1. InGaAl2O6 [R3]: r2SCAN atomic volume 9.8 Å³ per atom
2. NbO₄V [Cmmm, No. 65], at p = 16 GPa: r2SCAN magnetic moment 0.31 μB/atom
3. ordered GaAs₀.₅Sb₀.₅ [P3m1, No. 156]: LDA enthalpy of formation -0.18 eV per atom
4. Ca₂MoO₆Ti [P4/mmm, No. 123]: PBE computed VBM–CBM gap 0.00 eV
5. Ir₅Ni [P6̄m2, No. 187]: PBEsol computed VBM–CBM gap 0.00 eV
6. Co₃NiSi₄ [R3, No. 146], +1% (112̄0) biaxial strain: GFN1-xTB (tight binding) atomic volume 11.8 Å³ per atom
7. MoNi [P4/mmm, No. 123]: PBE (remark: without LO-TO splitting) highest-frequency Γ mode without LO–TO splitting 233 1/cm
8. zinc blende ZnS, +1.6% (001) biaxial strain: GW (G0W0 from PBE) computed minimum direct energy gap 3.196 eV [observed: unstrained ZnS (sphalerite, F-43m): band gap = 3.6 eV]
9. BiHf₂KO₆ [P4/mmm, No. 123]: PBE0@PBE computed VBM–CBM gap 4.22 eV
10. Bi₂Se₃ (bismuth(III) selenide) [Pnma, No. 62], -4.5% (010) biaxial strain: PBE+D3(BJ) atomic volume 26.0 Å³ per atom [observed: unstrained Bi2Se3 (Pnma): volume = 28.11 Å³/atom (diffraction)]
11. NaCl-type sodium hydride, +1.2% strain applied along the [001] axis: PET-OMat-S (machine-learned potential) atomic volume 14.2 Å³ per atom [observed: unstrained NaH (Fm-3m): volume = 14.53 Å³/atom (diffraction)]
12. NbSe₄Sn [P2/m, No. 10]: PBE+rVV10L mean density of states in a window of roughly ±0.2 eV centred on EF 0.474 states/eV per atom
13. vacancy-ordered double perovskite cesium hexachlorogermanate: HSE06@PBE computed VBM–CBM gap 3.45 eV
14. Pd4Au3Ag2Sn3 [P-3m1]: PBEsol mean density of states in a window of roughly ±0.4 eV centred on EF 0.395 states/eV per atom
15. ordered CsSnCl₁.₅Br₁.₅ [P4mm, No. 99]: PBEsol lattice parameter a 5.653 Å, c lattice constant 11.36 Å, mass per unit volume 3.883 g/cm³, mean nearest-neighbour (NN) spacing 2.997 Å
16. ordered GaTe₀.₇₅Se₀.₂₅ [P3m1, No. 156], +3% strain applied along the [0001] axis: PET-OMat-S+D3(BJ) (machine-learned potential) atomic volume 29.3 Å³ per atom
17. Ge₃MnS₂Se₂ [Imm2, No. 44], +1.5% (001) biaxial strain: MACE-MPA-0 (machine-learned potential) atomic volume 21.3 Å³ per atom
18. ordered AlP₀.₅As₀.₅ [P3m1, No. 156], +2% strain applied along the [0001] axis: GFN1-xTB (tight binding) atomic volume 21.7 Å³ per atom
19. MgNbO₆Ta [P4₂nm, No. 102], under biaxial strain of +2.25% in the (001) plane, other dimensions fixed: PBEsol strain energy per atom 12.76 meV/atom, mean in-plane stress (negative in compression) 8.019 GPa
20. ordered LiGaS₀.₂₅Se₁.₇₅ [P3m1, No. 156], at the lattice parameters of In₄Ga₄SSe₇: PBE+D3(BJ) (remark: doubtful: the gap is so narrow that the bands may be crossed or inverted) computed VBM–CBM gap 0.08 eV
21. ordered Pb₃Hg₀.₅Zn₀.₅Te₄ [P2/m, No. 10]: optB88-vdW atomic volume 35.7 Å³ per atom
22. EuNi₄Si₂ [Pnma, No. 62]: PBE+U atomic volume 14.2 Å³ per atom
23. HgMn₂Te₃ [I4̄m2, No. 119], ferromagnetic configuration: PBE magnetic moment 1.63 μB/atom
24. ordered TiSe₀.₅Te₁.₅ [P3m1, No. 156]: r2SCAN+rVV10 enthalpy of formation -0.83 eV per atom